| Formula | Symmetry | Method | Bulk modulus [GPa] | observed |
|---|---|---|---|---|
| Ge7P6Zn3 | I-43m | r2SCAN | 80 | - |
| Mg2CdZn2S5 | C2 | r2SCAN | 67 | - |
| BiNZr2 | P6_3/mmc | r2SCAN | 139 | - |
| Sr3SbBr3 | I4132 | r2SCAN | 18 | - |
| La2NiSi | Pmmn | r2SCAN | 68 | - |
| F4InO2Sb | P2_1/c | r²SCAN+rVV10 | 53 | - |
| Hg5Zr11N7 | R3m | r2SCAN | 148 | - |
| CaLa4Si3O13 | P-3 | r²SCAN+rVV10 | 129 | - |
| CuNi7Si4 | Pm | r2SCAN | 210 | - |
| BiPt2Sb3 | R-3 | r2SCAN | 110 | - |
| Ac5Sb4F3 | P-1 | r2SCAN | 53 | - |
| Ba3Lu4O9 | R3 | r2SCAN | 120 | - |
| Ca2CdMgS4 | P4/mmm | r²SCAN+rVV10 | 71 | - |
| O12Sb2W3 | R32 | r²SCAN+U+rVV10 | 48 | - |
| Bi2Po3 | C2/m | r²SCAN+D4 | 25 | - |
| Bi3NiGe2Sb3O18 | P321 | r2SCAN | 157 | - |
| AgLaOTe | P4/nmm | r²SCAN+rVV10 | 71 | - |
| WB2 | Pmmn | r2SCAN | 321 | WB2 (P63/mmc): bulk modulus = 349 GPa (powder, ultrasonic) |
| NiZn3 | I4/mmm | r2SCAN | 134 | - |
| BiCdCu15Ge7S32Zn8 | P-4 | r2SCAN | 79 | - |
| CuPt2 | P-3m1 | r²SCAN+rVV10 | 248 | - |
| BaO7ReSb | R-3 | r2SCAN | 70 | - |
| AuIn3NaSn | Cmcm | r2SCAN | 50 | - |
| Ga3Hf4N3Y2 | Cmcm | r2SCAN | 138 | - |
| alpha-AgGaO2 | R-3m | r2SCAN | 160 | bulk modulus = 172 GPa (delafossite, powder, high-pressure X-ray diffraction) |
| Zr3P | P42/n | r2SCAN | 129 | - |
| Zn4Ta2O9 | C2/c | r2SCAN | 159 | - |
| BaAgAsS3 | P21/c | r²SCAN+rVV10 | 37 | - |
| Ag3InS6Sb2 | R3 | r²SCAN+rVV10 | 30 | - |
| Ba3O24Ru8 | P2/m | r2SCAN | 73 | - |
| Nb5Se4 | I4/m | r2SCAN | 122 | - |
| Ge2Te4Zr | Cmmm | r²SCAN+rVV10 | 43 | - |